With B3LYP, we obtain for hexagonal lanthanum oxide [P-3m1, #164] a theoretical E_gap of 5.69 eV. In the lab, it shows a band gap of 6.0 eV.

Calculations on gold(III) chloride [P2₁/c, #14] with BLYP (remark: it relaxed far from the starting structure) yield a unit cell dimension a of 11.381 Å, a b of 13.270 Å, a unit cell dimension c of 11.865 Å and a β of 116.01 deg. In experiments on it, a = 6.57, b = 11.04, c = 6.44 Å (X-ray cell quoted from Acta Cryst. 11, on the paper's own axes).

With r²SCAN+rVV10, we obtain for lithium nitrate [R-3c, #167] a formation enthalpy of -1.09 eV atom⁻¹. Experimentally, LiNO3 (R-3c) has a formation enthalpy of -482.9 kJ/mol (298.15 K, National Bureau of Standards evaluation of thermochemical measurements).

Calculations on monoclinic chromium(II) sulfide with r²SCANh (remark: in its own antiferromagnetic order) yield a total magnetic moment per atom of 0.00 Bohr magnetons per atom.

With r2SCAN, we obtain for ErPdSb [F-43m, #216] an isotropic shear modulus of 49.9 GPa, an isotropic Young's modulus of 128 GPa, a Poisson's ratio (polycrystalline average) of 0.287, an elastic modulus C11 of 159 GPa, an elastic modulus C12 of 70.9 GPa and an elastic modulus C13 of 70.9 GPa. When it is measured, the Young's modulus is 123 GPa (half-Heusler, polycrystal, spark plasma sintered, PEM).

Calculations on C15 ZrZn₂ [Fd-3m, #227] with r2SCAN yield a μ_spin(Zr) of 0.70 μB.

Calculations on cesium tetrachloromercurate [Pnma, #62] with r²SCAN+D3 yield an atomic volume of 35.2 Å^3/atom. Experiment gives it a volume of 35.38 Å³/atom (diffraction).

Calculations on rocksalt titanium nitride with r²SCAN+D4 yield an atomic volume of 9.4 Å^3/atom. In experiments on it, the volume is 9.51 Å³/atom (diffraction).